r²SCAN gives CoGa [R-3m] a shear modulus of 81 GPa and a Young's modulus of 209 GPa.

r²SCAN gives MgPb4S5 [I4/m, No. 87] an electronic permittivity of 10.86, a lowest optical vibration at Γ of -113 cm⁻¹ and a highest vibration at Γ, with the longitudinal shift of 289 cm⁻¹.

HSE06+D3 predicts that C5H8ON2F4 [C2/c, No. 15] has a calculated least direct gap of 6.77 eV, a density of 1.67 g/cm³ and an energy above competing phases of 727 meV/atom.

r²SCAN predicts that PdAu4Be5 [P4/mmm] has a density of 12.51 g/cm³, an energy above competing phases of 34 meV/atom, a cohesive energy of 3.87 eV/atom and a states at Fermi level of 0.26 per eV per atom.

r2SCAN, from the Fermi surface predicts that Tm11S14 [C2/m, No. 12] has a mean plasma frequency of 2.78 eV.

r²SCAN gives Nb2V4Si5 [Ibam] a density of 5.89 g/cm³, a cohesive energy of 5.68 eV/atom and a states at Fermi level of 0.612 per eV per atom.

r2SCAN+rVV10 predicts that PrNdTe2 [R3m] has a formation energy of -1.7 eV/atom.

HSE gives TeSe4 [Cc, No. 9] a calculated band gap of 1.3 eV. Experimentally, Te0.2Se0.8 (alloy, P3121) has a band gap of 1.53 eV (film, transmittance and reflectance).